r²SCAN predicts that Bi₂WO₆ (bismuth tungstate) (Aea2, no. 41) (spin-unpolarized) has a mean atomic volume of 13.9 Å³ per atom. Experimentally, Bi2WO6 (Pca21) has a volume of 13.55 Å³/atom (diffraction). HSE06 gives TiSnF₈ (C2, no. 5) a calculated bandgap of 6.41 eV. r²SCAN gives Cs₂Hg₃Te₄ (P4₂/mcm, no. 132) a ρ of 6.51 g/cc, an energy relative to the most stable decomposition products of 43 meV/atom and a cohesive energy Ec of 1.91 eV per atom. r²SCAN predicts that Ba₂MnBi₂ (Ibam, no. 72) has a mean atomic volume of 38.6 Å³ per atom. PBE linear response, mean field predicts that NbFe₄Al₈ (I4/mmm, no. 139) (transition: Curie) has a mean-field Curie temperature from linear-response theory of 674 K. r²SCAN gives Sc6ZrAs3 (P63mc) a ρ of 4.62 g/cc, an energy relative to the most stable decomposition products of 4 meV/atom, a cohesive energy Ec of 4.84 eV per atom and a Fermi-level density of states of 0.57 per eV per atom. PBE predicts that BaSrAuSb (F4̄3m, no. 216) has a total magnetic moment per atom of 0.00 μB per atom. PBE predicts that LaPd₅Al₂ (I4/mmm, no. 139) has a K0 of 120 GPa. a Pourbaix diagram (r²SCAN, with tabulated energies of ions and oxides) gives Be4Te3Se (P-4m2) a highest atomic fraction in aqueous or gaseous species (excluding O and H atoms) at pH 7 over the potential range −0.7 to 0.7 V of 50 %, a volume ratio of oxygen-containing solid products to the parent phase at its least stable potential between −0.7 and 0.7 V at pH 7 of 0.3 and a maximum Pourbaix decomposition energy at pH 7 from −0.7 to 0.7 V of 2.20 eV per atom. r²SCAN+U gives Na₅Fe₃O₈ (P4₃2₁2, no. 96) a mean atomic volume of 10.8 Å³ per atom. r²SCAN+rVV10 predicts that Ba₂BiRhN₂ (P4/mmm, no. 123) has a mean atomic volume of 26.3 Å³ per atom. r²SCAN gives RuAl₂ (I4/mmm, no. 139) a formation energy of -0.75 eV per atom.